First-principles data

Q: What does optB88-vdW give for boron nitride (BN) in Fmm2, #42 (remark: doubtful: it includes the strain energy of another functional's geometry)?
A: The E_f is -1.57 eV per atom.
When BN (phase not stated) is measured, the formation enthalpy is -254.4 kJ/mol (298 K).

Q: What does DFT (LDA) give for a two-dimensional structure of molybdomenite (lead selenite) (1L) (remark: doubtful: it includes the strain energy of another functional's geometry)?
A: The E_f is -0.93 eV per atom.

Q: What does SevenNet-l3i5 (machine-learned potential) give for InGa2Al2Sb2As3 in Cm?
A: The E_f is -0.28 eV per atom.

Task: estimate the DFT-PBE result for Li2SeO4 in P21/c (remark: doubtful: it includes the strain energy of another functional's geometry).
Answer: E_f -1.15 eV per atom
In experiments on Li2SeO4 (R-3), the formation enthalpy is -1127.7 kJ/mol (single crystal, 298.15 K, solution calorimetry).

Q: What does DFT-PBEsol give for Pb3As2O8 in C2?
A: The E_f is -1.36 eV per atom.
As measured, Pb3As2O8 (P21/c) has a formation enthalpy of -1.4193 eV/atom (298 K).

Task: estimate the PET-OMat-S (machine-learned potential) result for Cs2CrS2 in Ibam, #72.
Answer: E_f -0.86 eV per atom

Task: estimate the DFT (LDA) result for In3AlGaN5 in Cm, #8 (remark: doubtful: it includes the strain energy of another functional's geometry).
Answer: E_f -0.54 eV per atom

Task: estimate the DFT (LDA) result for In4Al2B2SbAs7 in Amm2, #38.
Answer: E_f -0.05 eV per atom

Q: What does PBE+D4 give for bismuth oxyselenide (Bi2O2Se) in I4/mmm, #139?
A: The E_f is -1.06 eV per atom.
In experiments on Bi2O2Se (I4/mmm), the formation enthalpy is -438 kJ/mol (give or take 0.035, at 298 K, from decomposition pressures).

Q: What does DFT-r2SCAN give for ordered Sb2Te2.5Se0.5 in Cm, #8 (remark: doubtful: it includes the strain energy of another functional's geometry)?
A: The E_f is -0.13 eV per atom.

Task: estimate the SevenNet-l3i5 (machine-learned potential) result for LiFeI4 in C2/m (remark: doubtful: it includes the strain energy of another functional's geometry).
Answer: E_f -0.54 eV per atom

Task: estimate the MACE-MPA-0 (machine-learned potential) result for ordered Sc0.5Al0.5N in P3m1, #156.
Answer: E_f -1.50 eV per atom

Task: estimate the vdW-DF-cx result for FeB-type lanthanum monosilicide in Pnma, #62 (remark: doubtful: it includes the strain energy of another functional's geometry).
Answer: E_f -0.79 eV per atom
Measurements on it find a formation enthalpy of -130 kJ/mol (298 K).

Q: What does DFT-PBE give for a two-dimensional structure of Zr3PtSe8 (remark: doubtful: it includes the strain energy of another functional's geometry)?
A: The E_f is -1.04 eV per atom.

Q: What does MACE-MPA-0 (machine-learned potential) give for ScCrC2 in P63/mmc, #194?
A: The E_f is -0.42 eV per atom.

Task: estimate the DFT-r2SCAN result for In2Ga4ScAlO12 in P1 (remark: doubtful: it includes the strain energy of another functional's geometry).
Answer: E_f -2.40 eV per atom

Task: estimate the DFT-r2SCAN result for GaScO3 in Cm, #8 (remark: doubtful: it includes the strain energy of another functional's geometry).
Answer: E_f -2.87 eV per atom

Q: What does DFT-PBE give for AgCuBr2 in P3m1, #156?
A: The E_f is -0.36 eV per atom.

Q: What does DFT-PBEsol give for a sheet of PtS2 in P-3m1 (1 layer) (remark: doubtful: it includes the strain energy of another functional's geometry)?
A: The E_f is -0.40 eV per atom.

Q: What does rVV10 give for a two-dimensional structure of InSbSe3 in R3m, #160 (1L)?
A: The E_f is -0.29 eV per atom.

Q: What does DFT-PBE give for BiSbSeTe2 in Cm (remark: doubtful: it includes the strain energy of another functional's geometry)?
A: The E_f is -0.21 eV per atom.

Q: What does DFT-PBEsol give for D022 VNi3 in I4/mmm, #139?
A: The E_f is -0.27 eV per atom.

Task: estimate the PET-OMat-S (machine-learned potential) result for Rh2CoCu3Ni2 in Fmm2, #42.
Answer: E_f 0.09 eV per atom

Task: estimate the MACE-MPA-0 (machine-learned potential) result for Fe2InSb in P-6m2.
Answer: E_f 0.08 eV per atom

Task: estimate the SevenNet-l3i5 (machine-learned potential) result for Ge4SSeTe2 in Pmm2, #25.
Answer: E_f -0.14 eV per atom

Task: estimate the PET-MAD-S 1.6+D3(BJ) (machine-learned potential) result for Cs2TiBrI2Cl3 in Cm, #8.
Answer: E_f -1.95 eV per atom

Q: What does DFT-PBEsol give for ordered Ta0.5Nb0.5P in C2, #5 (remark: doubtful: it includes the strain energy of another functional's geometry)?
A: The E_f is -1.07 eV per atom.

Q: What does PBE+D3(BJ) give for In2BiGaO6 in R3, #146 (remark: doubtful: it includes the strain energy of another functional's geometry)?
A: The E_f is -1.55 eV per atom.

Q: What does DFT-r2SCAN give for Pd4Se in P-421c, #114?
A: The E_f is -0.17 eV per atom.

Q: What does SevenNet-0 (machine-learned potential) give for Ni3PtGeSi3 in Pm, #6?
A: The E_f is -0.50 eV per atom.

Task: estimate the DFT-r2SCAN result for TiNiGe2 in Pmn21, #31.
Answer: E_f -0.30 eV per atom

Task: estimate the MACE-MPA-0 (machine-learned potential) result for Na4TeO5 in P-1, #2.
Answer: E_f -1.66 eV per atom